GaB4As3PSb (P1) (-0.8% uniaxial strain along [100]) was studied in DFT-r2SCAN, where its lowest zone-centre optic mode frequency (negative when imaginary) equals 150.6 cm^-1, its direction-averaged optical dielectric constant equals 10.51 and its static refractive index n(0) averaged over directions equals 3.242. 3R-tungsten disulphide (+1.5% shear deformation between [1-100] and [11-20]) was studied in r2SCAN+D3(BJ), where its lowest zone-centre optic mode frequency (negative when imaginary) equals 298.4 cm^-1, its κl,avg (300 K) equals 134.5 W/m-K, its lattice thermal conductivity perpendicular to the c axis at room temperature equals 200.0 W/m-K and its κl,avg (300 K, no isotope scattering) equals 184.0 W/m-K. As measured, unstrained WS2 (P63/mmc) has a thermal conductivity of 53 W/(m K) (bilayer) and a thermal conductivity of 124 W/(m K) (in the basal plane, 295 K). Within MACE-MPA-0+D3(BJ) (machine-learned potential), Hf2Se4I3Br (P1) is found to have a B0 of 26 GPa. Within MACE-MPA-0 (machine-learned potential), XA-type AlFeMn2 is found to have a B0 of 127 GPa. Within SevenNet-0 (machine-learned potential), Mn2PtGe (P4/mmm) (-3.6% uniaxial strain along [100]) is found to have a total energy per atom referenced to zero strain of 4.063 meV/atom and a uniaxial stress σ (positive in tension) of -2.328 GPa. GaInZn3O6 (R3m) was studied in DFT-PBEsol, where its lowest zone-centre optic mode frequency (negative when imaginary) equals 52.77 cm^-1. Li2CsAs (R-3m) was studied in DFT (LDA), where its V/N equals 25.4 A^3/atom. PbSnGe2Te6 (P312) (+1% equibiaxial strain in (0001)) was studied in DFT (LDA), where its D(E) averaged from about 0.2 eV below to about 0.2 eV above EF equals 0.392 states/eV per atom, its total energy per atom referenced to zero strain equals 1.285 meV/atom and its average in-plane normal stress (+ tensile, − compressive) equals 0.628 GPa. Within DFT-r2SCAN, ScGaN2 (P-3m1) is found to have a D_calc of 5.666 g/cm^3, an average nearest-neighbor distance of 2.179 Å, an a of 3.101 Å, a lattice constant c of 15.06 Å and an average of the 6 shortest interatomic distances from the Ga site of 2.155 Å. Within rVV10, H2Hg2O3 (P-3m1) (at the lattice parameters of H2Cd2O3) is found to have a lowest zone-centre optic mode frequency (negative when imaginary) of -222.8 cm^-1. Within PBE0, scheelite strontium tungsten oxide is found to have a calculated bandgap energy of 6.71 eV. Within TPSS, Hf8CN (Fm-3m) (at the lattice parameters of Ti8CN) is found to have a D(E) averaged from about 0.2 eV below to about 0.2 eV above EF of 0.723 states/eV per atom. Within SevenNet-l3i5 (machine-learned potential), WTa5Ti2 (C2) is found to have a B0 of 181 GPa. Zn4OTeS2 (P-42m) was studied in DFT-r2SCAN, where its formation energy referenced to the P-43m phases of Zn4OS3 and Zn4OTe3 equals 48.85 meV/atom. Within DFT-r2SCAN, SrRaBr4 (R-3m) (+3% equibiaxial strain in (0001)) is found to have a calculated smallest direct gap of 4.931 eV. Within rev-vdW-DF2, Bi2Pb3Se6 (R-3m) is found to have a calculated smallest direct gap of 0.355 eV.